Ta2Al3C4 (#194), at 5 gigapascals | DFT-r2SCAN | theoretical E_g: 0.00 eV
cadmium chromium selenide (CdCr2Se4) (#227), same cell size and shape as CdCr2S4 | DFT-PBEsol | mean nearest-neighbor separation: 2.411 Å | avg. NN distance at the Se site (4 neighbors): 2.414 Å
collapsed tetragonal CaFe2As2 (I4/mmm), -2.4% biaxial strain in the (110) plane | WC | density of states N(E) averaged over approximately E_F ± 0.2 eV: 0.488 states/eV per atom
tetragonal SrZrO3 (I4/mcm) | PET-OMAD-S (machine-learned potential) | average volume per atom: 13.7 Å3/atom [measured: SrZrO3 (Pnma): volume 13.79 Å³/atom (diffraction)]
IrPt2NiAl4 (#25) | SevenNet-l3i5 (machine-learned potential) | average volume per atom: 14.0 Å3/atom
Mo6SbS8 (#148), ε_biax = +4.5% in the (0001) plane | DFT-r2SCAN | average volume per atom: 19.8 Å3/atom
Ba2ZrPbO6 (#123) | DFT-PBE | lowest Γ-point phonon frequency excluding acoustic modes (imaginary reported as negative): 70.09 1/cm
ordered Sc0.75Ga0.25N (#166) | DFT-PBE | ρ_calc: 4.878 g cm⁻³ | mean nearest-neighbor separation: 2.222 Å | lattice constant a: 3.170 Å | lattice constant c: 30.59 Å | avg. NN distance at the Ga site (6 neighbors): 2.187 Å
TiTa2NbAl12 (#47), [010]–[001] shear strain: +4.5% | DFT (LDA) | density of states N(E) averaged over approximately E_F ± 0.4 eV: 0.252 states/eV per atom
HfCd2 (Fd-3m) | AM05 | density of states N(E) averaged over approximately E_F ± 0.2 eV: 1.223 states/eV per atom
wurtzite mercury telluride, ε_biax = +2.4% in the (11-20) plane | SevenNet-l3i5 (machine-learned potential) (remark: without LO-TO splitting) | highest optical phonon frequency at Γ: 122 1/cm [measured: HgTe (zinc blende, F-43m): highest zone-centre phonon 116 cm⁻¹ (film, 1.5 K, resonant Raman scattering)]
lead sulfide (PbS), sheet | AM05 | EA: 2.71 eV
FeAg (#123), same cell size and shape as FePt | EAM (force field) | bulk modulus: 200 GPa
Ni3SeO6 (R3) | PET-OMat-S (machine-learned potential) (remark: without LO-TO splitting) | highest optical phonon frequency at Γ: 627 1/cm
ScCu2GaO4 (#164) | DFT-PBEsol | bulk modulus: 154 GPa
Ba5Fe4CO13 (#6) | PBE+U | magnetic moment per atom: 0.00 Bohr magnetons per atom
CdSnSe2 (#187) | DFT (LDA) | average volume per atom: 28.7 Å3/atom
TiTaO4 (#31), same cell size and shape as TiVO4 | SCAN | largest local spin magnetic moment μ_spin: 0.338 μ_B
SnCdSeTe (R3m), on the lattice of SnGeSeTe | r2SCAN+rVV10+SOC | density of states N(E) averaged over approximately E_F ± 0.2 eV: 0.090 states/eV per atom
CuZr (Pm-3m), -0.5% uniaxial strain along [110] | DFT-PBEsol | average volume per atom: 16.8 Å3/atom
Hf6AlC7 (R-3m) | DFT-PBEsol | E_form: -0.80 eV per atom
HfZrTiO6 (#156) | DFT-PBE | lattice constant a: 3.566 Å | lattice constant c: 8.590 Å | ρ_calc: 7.261 g cm⁻³ | mean nearest-neighbor separation: 2.126 Å
Ag3PbP7 (#11) | PBE+D3(BJ) (remark: doubtful: it includes the strain energy of another functional's geometry) | E_form: -0.01 eV per atom
cubic barium titanate (#221), ε_biax = -0.75% in the (110) plane | rSCAN | theoretical E_g: 2.15 eV [measured: unstrained BaTiO3 (Pm-3m): band gap 3.41 eV (thermal gap from high-temperature equilibrium conductivity (above 600 C), conductivity minimum vs PO2)]